Calculated properties

We ran PBEsol on a Li2GeO3(110) slab in Cmc2_1, orthorhombic (14.3 Å thin film) and found that its ionization energy is 6.03 eV.
We ran LDA on a (001) slab of galena (PbS) (8.8 Å thin film) and found that its ionization energy is 4.58 eV. Experiment gives PbS (Fm-3m) an ionisation energy of 5 eV (photoemission threshold).
When the (110) surface of SnGeSSe in Pmc21 (8.8 Å film) is calculated with PBE, the ionization energy is 4.83 eV.
We ran HSEsol on an ordered Cd0.5Hg0.5Se0.5Te0.5(11-20) slab in P3m1, trigonal (4.5 Å thin film) and found that its ionization energy is 6.05 eV.
We ran HSE06@PBE on a sphalerite ZnTe(110) slab (8.7 Å thin film) and found that its ionization energy is 5.73 eV. Experimentally, it has an ionisation energy of 5.76 eV ((110) face).
We ran r²SCAN on a freestanding sheet of rhombohedral MoS2 (3L) (remark: doubtful) and found that its ionization energy is 5.50 eV. In the lab, MoS2 (2H monolayer, P63/mmc) shows an ionisation energy of 6.02 eV (monolayer, UPS).
We ran PBE+D3 on a BaSeS(010) slab in Cc, monoclinic (9.9 Å thin film) and found that its ionization energy is 4.36 eV.
We ran r2SCAN+rVV10 on a sheet of W2MoS4Se2 in Cm (2 layers) (remark: doubtful) and found that its ionization energy is 5.78 eV.
We ran PBE on the (110) surface of Y2Sc2InN5 in I4/mmm (7.1 Å film) and found that its ionization energy is 3.42 eV.
We ran HSE06 on the (001) surface of alpha-TeO2 in P41212 (9.3 Å film) and found that its ionization energy is 6.12 eV.
When a SnS2(001) slab in Fd-3m, cubic (7.8 Å thin film) is calculated with PBE, the ionization energy is 6.03 eV. When SnS2 (2H polytype, hexagonal layered, P-3m1) is measured, the ionisation energy is 6.44 eV (single crystal, (001) face, 300 K, XPS valence band and secondary electron cut-off).
We ran PBE on a NaNbSeS(11-20) slab in P-6m2, hexagonal (6.8 Å thin film) and found that its ionization energy is 3.15 eV.
When a 2H-SiC(10-10) slab in P6_3mc, hexagonal (16.1 Å thick hydrogen-passivated film) is calculated with PBEsol, the ionization energy is 4.89 eV.
When a freestanding sheet of bulk Janus 3R-MoSSe (2L) is calculated with PBE+rVV10L (remark: doubtful), the ionization energy is 5.91 eV.
We ran HSE06@PBE on an ordered AlP0.5Sb0.5(11-20) slab in P3m1, trigonal (10.2 Å thin film) and found that its ionization energy is 5.25 eV.
When an Al3PAs2(100) slab in I-4m2, tetragonal (10.0 Å thin film) is calculated with r2SCAN+D3(BJ), the ionization energy is 5.68 eV.